First-principles data

* α-BeH₂: BLYP cell volume per atom 8.8 Å³/atom [measured: volume 8.09 Å³/atom (diffraction)]
* NaInSe₂ (R3̄m, #166): PBE0 cell volume per atom 24.1 Å³/atom [measured: volume 23.79 Å³/atom (diffraction)]
* η-AuSn4 (Ccce): PBE+D3 cell volume per atom 25.1 Å³/atom [measured: AuSn4 (Aea2): volume 24.84 Å³/atom (diffraction)]
* zinc-blende BP: B3LYP bulk modulus B0 162 GPa [measured: bulk modulus 173 GPa (zinc blende, elastic measurements)]
* PbO (P4/nmm): DFT (PBE) ion-clamped dielectric constant 5.56
* Heusler Ni₂TiGa: DFT (r2SCAN) cell volume per atom 12.4 Å³/atom [measured: volume 12.71 Å³/atom (diffraction)]
* orthorhombic LaGaO₃: LAK shear modulus of a randomly oriented polycrystal 88.5 GPa, Young's modulus (isotropic average) 227 GPa, polycrystalline Poisson's ratio ν 0.280, second-order elastic constant C11 274 GPa, second-order elastic constant C12 108 GPa, second-order elastic constant C13 106 GPa
* perite (PbBiO₂Cl): HSE06+D3 calculated energy gap 2.98 eV [measured: optical gap 2.45 eV (at an unstated temperature, by diffuse reflectance, on a powder)]
* BGO (Bi₄Ge₃O₁₂): LAK a-axis length 10.678 Å [measured: a = 10.52 Å]
* ZnBr₂ (I4₁/acd, #142): revTPSS (remark: it relaxed far from the starting structure) cell volume per atom 37.7 Å³/atom [measured: volume 29.42 Å³/atom (diffraction)]
* CsOH (Cmc21): r2SCANh calculated energy gap 5.37 eV
* PdIn (Pm-3m): SCAN compressional wave velocity vp 4.19 km s⁻¹, shear-wave speed 1.80 km s⁻¹, characteristic Debye temperature Θ 229 K
* hexagonal YAlO3 (P63/mmc): hybrid DFT (HSE06) cell volume per atom 11.7 Å³/atom [measured: volume 12.34 Å³/atom (diffraction)]
* beta-brass (CuZn): revPBE bulk modulus B0 105 GPa [measured: bulk modulus 116 GPa]
* 1T-ZrS2 (P-3m1): RPBE (remark: it relaxed far from the starting structure) cell volume per atom 30.7 Å³/atom
* CuSO4 (Pnma): RPBE (remark: it relaxed far from the starting structure) ΔEf -0.88 eV/atom [measured: formation enthalpy -184.36 kcal/mol (chalcocyanite)]
* Sm₄GaSbS₉ (Aea2, #41): vdW-DF3-opt2 (remark: 4f levels left out) calculated Eg (direct) 2.14 eV [measured: band gap 2.23 eV (orthorhombic)]
* scheelite-type CaMoO₄: PBE+D3 ΔEf -2.58 eV/atom [measured: formation enthalpy -1546.8 kJ/mol (298 K)]
* γ′-Ni₃Al: DFT (r2SCAN) cohesive energy per atom 4.80 eV/atom [measured: cohesive energy 4.62 eV per atom (L1_2)]
* BiTeCl (P6₃mc, #186): revTPSS a-axis length 4.251 Å, lattice parameter c 14.245 Å [measured: a = 4.245, c = 12.399 Å (hexagonal layered low-pressure phase, single crystal, single-crystal XRD)]
* CsHoZnTe3 (Cmcm): vdW-DF3-opt2 (remark: 4f levels left out) calculated Eg (direct) 1.26 eV [measured: band gap 2.12 eV (orthorhombic, approximate)]
* beta-KBH₄: B3LYP calculated energy gap 7.89 eV